Calculated properties

Calculations on monoclinic thulium oxide with DFT-HSE06 yield a density of 9.91 g/cm³ and an energy above the convex hull of competing phases of 51 meV atom⁻¹. When Tm2O3 (Ia-3) is measured, the density is 8.9 g/cm³. Calculations on LiNiVO4 (lithium nickel vanadate) in No. 74 with DFT-PBE yield a density of 4.29 g/cm³, an energy above the convex hull of competing phases of 42 meV atom⁻¹ and a cohesive energy of the solid of 5.37 eV atom⁻¹. Experimentally, LiNiVO4 (spinel, Fd-3m) has a density of 4.328 g/cm³ (X-ray density). Calculations on CuSe6W3 in No. 36 with DFT-r2SCAN yield a density of 8.93 g/cm³, an energy above the convex hull of competing phases of 191 meV atom⁻¹, a cohesive energy of the solid of 4.66 eV atom⁻¹ and a total DOS at the Fermi energy of 0.39 per eV per atom. With DFT-r2SCAN, we obtain for FeGeOsTi in No. 216 a density of 11.61 g/cm³, an energy above the convex hull of competing phases of 108 meV atom⁻¹ and a cohesive energy of the solid of 5.68 eV atom⁻¹. Calculations on Co2SiW3 in No. 227 with DFT-r2SCAN yield a density of 14.75 g/cm³, a cohesive energy of the solid of 6.41 eV atom⁻¹ and a total DOS at the Fermi energy of 0.94 per eV per atom. Calculations on 9R lithium in No. 166 with DFT-r2SCAN yield a density of 0.55 g/cm³, an energy above the convex hull of competing phases of -1 meV atom⁻¹, a cohesive energy of the solid of 1.58 eV atom⁻¹ and a total DOS at the Fermi energy of 0.46 per eV per atom. In the lab, Li (Im-3m) shows a cohesive energy of 1.67 eV per atom (with the zero-point energy taken out). In the lab, Li (bc cubic, Im-3m) shows a density of 0.534 g/cm³ (293 K). With DFT-PBE, we obtain for BiPd4 in No. 87 a density of 12.23 g/cm³, an energy above the convex hull of competing phases of -2 meV atom⁻¹, a cohesive energy of the solid of 3.69 eV atom⁻¹ and a total DOS at the Fermi energy of 0.47 per eV per atom. Calculations on Ca2CoNiSi6 in No. 99 with DFT-r2SCAN yield a density of 3.85 g/cm³, an energy above the convex hull of competing phases of 41 meV atom⁻¹, a cohesive energy of the solid of 4.61 eV atom⁻¹ and a total DOS at the Fermi energy of 0.28 per eV per atom. With DFT-r2SCAN, we obtain for BeC2Y2 in No. 139 a density of 4.53 g/cm³, an energy above the convex hull of competing phases of 0 meV atom⁻¹ and a total DOS at the Fermi energy of 0.161 per eV per atom. Calculations on O2TeTm2 in No. 164 with DFT-r2SCAN yield a density of 9.16 g/cm³. Calculations on RhSSn in No. 14 with DFT-PBE yield a density of 7.34 g/cm³, an energy above the convex hull of competing phases of 7 meV atom⁻¹, a cohesive energy of the solid of 4.47 eV atom⁻¹ and a total DOS at the Fermi energy of 0.02 per eV per atom. With r²SCAN+rVV10, we obtain for K4S2Se in No. 166 a density of 1.99 g/cm³ and a cohesive energy of the solid of 2.91 eV atom⁻¹. Calculations on MgNiO2 in No. 123 with r²SCAN+U yield a density of 5.20 g/cm³ and an energy above the convex hull of competing phases of -7 meV atom⁻¹. With DFT-HSE06, we obtain for Rb2AuTl in Cmcm a density of 5.49 g/cm³. Calculations on CeCuRe2Si2 in No. 63 with DFT-PBE yield a density of 10.49 g/cm³, an energy above the convex hull of competing phases of -15 meV atom⁻¹, a cohesive energy of the solid of 5.97 eV atom⁻¹ and a total DOS at the Fermi energy of 0.63 per eV per atom. Calculations on CdFeMo2O8 in I-4 with DFT-r2SCAN yield a density of 5.79 g/cm³, an energy above the convex hull of competing phases of 69 meV atom⁻¹ and a cohesive energy of the solid of 5.18 eV atom⁻¹.